First-principles data

ScTe [P4/nmm] / r²SCAN+rVV10 / cell volume per atom 25.1 A^3/atom [expt.: ScTe (P63/mmc): volume = 24.71 Å³/atom (293 K, diffraction)]
AgCuI2Br6 [P-1] / r²SCAN+rVV10 / cell volume per atom 28.9 A^3/atom
HfNbAl [Imma] / r²SCAN / cell volume per atom 18.8 A^3/atom
Y₂Ag₃ZnAl₄ [P-4m2] / r²SCAN / cell volume per atom 19.5 A^3/atom
C₁₁H₁₄Cl₂F₄N₂OOs [P-1] / r²SCAN+rVV10 / cell volume per atom 10.0 A^3/atom
C16H10I2O2 [C2/c] / r²SCAN+rVV10 / cell volume per atom 12.4 A^3/atom
Zr2CoAs [Amm2] / r²SCAN / cell volume per atom 17.8 A^3/atom
Y3AgAl [Cmcm] / r²SCAN / cell volume per atom 26.1 A^3/atom